Computed values

optPBE-vdW run on Rb₃LaCl₆ (space group No. 148) finished: theoretical Eg = 4.65 eV
LDA (VWN) run on vacancy-ordered double perovskite cesium tin(IV) chloride (space group No. 225) finished: theoretical Eg = 2.47 eV; vs observed: band gap = 3.9 eV (vacancy-ordered double perovskite)
HSE06+D3(BJ) run on HfZrPtS6 (space group P3m1), +2.25% biaxial strain in the (0001) plane, other dimensions held finished: theoretical Eg = 1.16 eV
HISS run on PbSi₃O₈ (space group No. 10) finished: theoretical Eg = 3.87 eV
LDA (VWN) run on NaCa3Zn2 (space group P4mm) finished: theoretical Eg = 0.00 eV
GGA-PBEsol run on Ti₇MnGe₄ (space group No. 12), +1.6% biaxial strain in the (001) plane finished: theoretical Eg = 0.00 eV
r²SCAN run on Cd₂ZnSe₃ (space group No. 9) finished: theoretical Eg = 1.23 eV; vs observed: Cd2ZnSe3 (alloy, P63mc): band gap = 1.99 eV (295 K, photoluminescence)
B3LYP run on PbGaAlO₄ (space group No. 125) finished: theoretical Eg = 4.05 eV